At the LDA level, tetragonal CuMgO₂ [P4mm] shows a D(E) averaged from about 0.2 eV below to about 0.2 eV above EF of 0.178 states/eV per atom and a Fermi-surface average of vF of 6.433 10⁵ m/s. In experiments on N4Si3 (amorphous), the band gap is 5.0 eV (approximate value). At the rSCAN level, willemite-II N₄Si₃ shows a calculated energy band gap of 4.77 eV. According to rigid-ion Morse (force field), MgZnO2 [P3m1] (+3.6% uniaxial strain along [0001]) has an energy relative to the unstrained structure of 4.158 meV per atom and a longitudinal stress in uniaxial tension (+) or compression (−) of 3.478 GPa. As measured, FeZr2 (I4/mcm) has a volume of 19.01 Å³/atom (diffraction). At the r²SCAN level, CuAl2-type FeZr₂ shows a volume of 18.6 Å³ per atom. At the GGA-PBE level, Al2O3 [Pna21] (-2.4% biaxial strain in the (010) plane) (remark: doubtful) shows a hole eff. mass (directional harmonic avg.) of 1.588 m_e. According to LDA, AlBN2 [P-4m2] (-3.6% biaxial strain in the (001) plane) has an energy relative to the unstrained structure of 36.04 meV per atom and a mean in-plane stress (negative in compression) of -21.38 GPa. Experiment gives unstrained Cl6Cs2InLi (R-3m) a volume of 28.02 Å³/atom (diffraction). At the GGA-PBEsol level, tetragonal Cl₆Cs₂InLi [P4/mmm] ((001) biaxial strain, ε = -1.6%) shows a volume of 27.4 Å³ per atom. At the HSE level, a two-dimensional crystal of As (uniaxial strain of +3% in the sheet plane, transverse to the shortest primitive vector, no Poisson relaxation) shows an ionization potential (IP) of 4.55 eV.